Computed values

- AlB2-type CrB2: HISS density of states within about 0.4 eV of the Fermi energy 0.164 states/eV per atom, spin polarisation in the vicinity of the Fermi level 5.15 %, maximum spin magnetic moment on a single atom 2.581 μ_B; vs experiment: ordered moment 0.5 μB (hexagonal C32 (AlB2-type), single crystal, for Cr, neutron scattering)
- N4 Sc3 Ti1 in Pm-3m, #221, cadmium atom occupying a scandium lattice site, with 16.7% cadmium: PBEsol density of states within about 0.4 eV of the Fermi energy 0.163 states/eV per atom
- Cu3 P2 Y1 (001) in C2/m, #12, 6.3-Å-thick slab: HSEsol (remark: doubtful: it includes the strain energy of another functional's geometry) surface energy σ 1.04 J/m²
- Pt2 Ta3 V3 in R32, #155: SCAN+rVV10 (remark: doubtful: it includes the strain energy of another functional's geometry) E_form -0.60 eV/atom
- O4 Ta1 Ti1 in Cmm2, #35, tin atom occupying a titanium lattice site (site 2 of 3), 1 out of 6: HSE06 density of states within about 0.4 eV of the Fermi energy 0.035 states/eV per atom, spin polarisation in the vicinity of the Fermi level 50.11 %, total spin moment ms of the cell 4 μ_B, maximum spin magnetic moment on a single atom 0.769 μ_B
- Cu1 Ni1 Ru1 in P3m1, #156, neutral antisite nickel on the copper sublattice, 27 atoms/cell: PBEsol density of states within about 0.4 eV of the Fermi energy 1.247 states/eV per atom
- Sc3CuAl2 in P4/mmm, (101) surface, 9.2 Å film: vdW-DF3-opt2 (remark: doubtful: it includes the strain energy of another functional's geometry) surface energy σ 1.69 J/m²
- Mg1 Pt1 Rh1 Sc1 in F-43m, #216, neutral antisite scandium on the rhodium sublattice, 32-atom simulation cell, with respect to the elemental phases: PBEsol E_form 1.57 eV